[OFR2] MnCo2Sn [Fm-3m], +3% uniaxial strain along [110]: net magnetization = 1.26 Bohr magnetons per atom [lab value: unstrained MnCo2Sn (Fm-3m): saturation moment per atom = 1.27 μB (saturation magnetisation)]
[DFT-LDA] AlMn2B2 MAB phase [Cmmm, no. 65], (100) plane strained biaxially by +2.4%: net magnetization = 0.19 Bohr magnetons per atom